Computed values

Heusler SnNbNi₂ by BEEF-vdW -> V/N 15 Å³ per atom [expt.: volume 14.74 Å³/atom (diffraction)]
sulvanite Cu3VS4 (space group P-43m) by DFT-PBE (remark: the highest polar mode's) -> ωTO(Γ) 436 cm⁻¹
InSb-I by DFT-r2SCAN -> formation enthalpy -0.3 eV per atom [expt.: formation enthalpy -30.5 kJ/mol (zincblende, 300 K)]
IrZr (space group No. 221) by BEEF-vdW -> spin magnetic moment μS on the iridium atom 0.00 μB